Within evGW@r2SCAN, tetragonal SiH8 [I-4m2] (at p = 2 GPa) is found to have a computed smallest direct gap of 11.69 eV.
rhombohedral BaIn2O4 [R-3m] (shear strain of +5.4% between the [1-100] and [11-20] directions) was studied in r2SCAN+rVV10, where its computed smallest direct gap equals 1.695 eV. Measurements on unstrained BaIn2O4 (monoclinic, P21/c) find a band gap of 2.8 eV (powder, diffuse reflectance).